| Compound | Symmetry | System | Method | Remark | Result | measured |
|---|---|---|---|---|---|---|
| W$_3$TaS$_6$Te$_2$ | P3m1, no. 156 | I-for-Te substitution (9-fold site), on 1 of 6 sublattice sites | r2SCAN+D3(BJ) | - | a-axis lattice constant 3.286 Å; c lattice constant 25.66 Å; average bond length at the dopant site (9 nearest neighbors) 3.124 Å; relative variation of the volume per atom 0.573 % | - |
| hexagonal gallium telluride | - | 2D sheet, 3-layer | DFT-LDA | - | VBM depth below vacuum 5.00 eV | GaTe (C2/m): ionisation energy = 4.95 eV |
| Li3PSe3S | Cm | - | DFT-LDA | - | average S nearest-neighbor distance 2.046 Å; average Se nearest-neighbor distance 2.206 Å | - |
| Ru$_2$NbTi (110) surface | Fm-3m, no. 225 | 8.7 Å slab | PET-MAD-S 1.6 (machine-learned potential) | - | surface energy per unit area 2.37 J m-2 | - |
| Zn$_2$PI | R3m, no. 160 | 2D sheet, 1-layer slab | HSE06@PBE | - | calculated E$_g$ (direct) 2.144 eV | - |
| V2AlC MAX phase | P63/mmc | P substituting for C, 1 in 8 | PET-MAD-S 1.6 (machine-learned potential) | - | substitutional energy 1.96 eV | - |
| cesium lithium chromate (CsLiCrO$_4$) | F-43m, no. 216 | (110) slab, 11.6 Å slab | PBE0 | doubtful | calculated E$_{gap}$ 4.56 eV | - |
| GaCr$_2$Nb | Ama2, no. 40 | - | vdW-DF | doubtful: it includes the strain energy of another functional's geometry | E$_{form}$ 0.13 eV per atom | - |
| zinc oxide (ZnO) | - | (10-10) slab, 11.2 Å slab | PBE+D3(BJ)+U | doubtful: it includes the strain energy of another functional's geometry | surface energy per unit area 1.23 J m-2 | - |
| InAlO$_3$ | R3c, no. 161 | - | r2SCAN meta-GGA | doubtful: it includes the strain energy of another functional's geometry | formation energy referenced to the R-3c phases of In$_2$O$_3$ and Al$_2$O$_3$ 51.73 meV/atom | - |
| HfSTe | P3m1, no. 156 | P-for-S substitution, on 1 of 9 sublattice sites | PET-OMat-S (machine-learned potential) | doubtful: it includes the strain energy of another functional's geometry | substitutional energy 1.54 eV | - |
| NbTaTl$_6$S$_4$Se$_4$ | Cmm2, no. 35 | - | WC | doubtful | average electron effective mass 0.98 m_e | - |
| Zr3Se4Te2 | P3m1 | neutral Te vacancy (site 1 of 2), 36-atom cell, from the pure elements | DFT-LDA | doubtful: it includes the strain energy of another functional's geometry | defect formation energy 3.05 eV | - |
| ZnCdBe$_2$Te$_4$ | Cm, no. 8 | - | DFT (PBEsol) | - | B$_0$ 52 GPa | - |
| L10 titanium aluminide (110) surface | - | 10.0 Å slab | DFT (PBE) | - | surface energy per unit area 1.63 J m-2 | - |
| CrSb2 | Pnnm | - | DFT (PBE) | not the ground state | density of states N(E) averaged over approximately E$_F$ ± 0.2 eV 0.477 states/eV per atom; degree of spin polarisation around E$_F$ -6.70 %; maximum site-projected spin moment 2.816 Bohr magnetons | ordered moment = 1.94 μB (marcasite, for Cr, neutron diffraction) |
| wurtzite AlN | P63mc | (10-10) surface, 16.2 Å film | PBEsol+D3 | - | VBM depth below vacuum 5.69 eV | AlN (P63mc): ionisation energy = 9.5 eV (air-exposed epitaxial film, unchanged after sputter and anneal, synchrotron ARUPS) |
| SnSiGe$_2$ | P3m1, no. 156 | neutral Si self-interstitial, cell size N$_{atoms}$ = 36 | DFT (PBEsol) | - | density of states N(E) averaged over approximately E$_F$ ± 0.4 eV 0.208 states/eV per atom | - |
| sodium chloride (NaCl) | - | (110)-oriented film, roughly 8 Å in thickness, outermost Na sites occupied by Li | PBE+rVV10L | - | VBM depth below vacuum 6.88 eV | - |
| TaW2 | Fmmm | neutral H interstitial, 36-atom cell, W-rich | PET-MAD-S 1.6 (machine-learned potential) | - | defect formation energy 0.11 eV | - |
| Ge$_3$Si$_3$N$_8$ | Imm2, no. 44 | O-for-N substitution (site 4 of 4), on 1 of 16 sublattice sites | DFT (PBE) | - | substitutional energy -0.79 eV | - |
| gold(I) iodide (AuI) | P4$_2$/ncm, no. 138 | 2D sheet, 2-layer | PBE+D3(BJ) | - | conduction band minimum below the vacuum level 3.33 eV | - |
| gold (Au) | - | (111)-oriented film, ca. 12 Å thick | DFT (PBEsol) | - | density of states N(E) averaged over approximately E$_F$ ± 0.2 eV 0.310 states/eV per atom | - |
| SnTiS$_4$ | P-3m1, no. 164 | neutral vacant S site (next to 3 Ti), biaxial ε$_∥$ = -1.2% on (0001), 24 atoms/cell | HSE06 hybrid DFT | - | calculated largest spacing between adjacent energy levels near the Fermi level 0.372 eV; calculated energy gap between occupied and unoccupied states 0.000 eV; total magnetization of the cell 2 Bohr magnetons; maximum site-projected spin moment 0.631 Bohr magnetons | - |
| SnAuNi$_2$ | Fm-3m, no. 225 | neutral vacant Au site, cell size N$_{atoms}$ = 32 | DFT (PBEsol) | - | mean outward relaxation of the nearest neighbours around the defect -0.050 Å; maximum host-atom displacement 0.050 Å | - |
| CdSrF$_4$ (11-20) surface | R-3m, no. 166 | 5.9 Å slab | DFT (PBEsol) | - | VBM depth below vacuum 6.49 eV | - |
| 1T-platinum ditelluride | - | neutral Te-on-Pt antisite defect, cell size N$_{atoms}$ = 27 | PBE+D3(BJ) | doubtful: the cell, or its vacuum, may be too small for this result | density of states N(E) averaged over approximately E$_F$ ± 0.4 eV 0.401 states/eV per atom | - |
| Mg3STe2 | P3m1 | - | DFT-LDA | - | calculated largest spacing between adjacent energy levels near the Fermi level 1.350 eV; calculated energy gap between occupied and unoccupied states 1.350 eV | - |
| diplatinum silicide (Pt$_2$Si) | I4/mmm, no. 139 | (100) slab, 9.9 Å slab | DFT (PBE) | - | density of states N(E) averaged over approximately E$_F$ ± 0.2 eV 0.446 states/eV per atom | - |
| MoSeTe | P-6m2, no. 187 | Nb-for-Mo substitution (next to 6 Se), on 1 of 8 sublattice sites | rev-vdW-DF2 | - | a-axis lattice constant 3.440 Å; c lattice constant 13.41 Å; average bond length at the dopant site (6 nearest neighbors) 2.597 Å; relative variation of the volume per atom 0.347 % | - |
| GaAlLu$_2$B$_8$ | Amm2, no. 38 | - | SevenNet-l3i5 (machine-learned potential) | - | volume per atom 10.0 Å³/atom | - |
| Al$_3$Ga$_3$AsSb$_5$ | P1, no. 1 | Ge-for-Sb substitution (site 3 of 5), on 1 of 10 sublattice sites | PET-MAD-S 1.6+D3(BJ) (machine-learned potential) | - | substitutional energy 0.63 eV | - |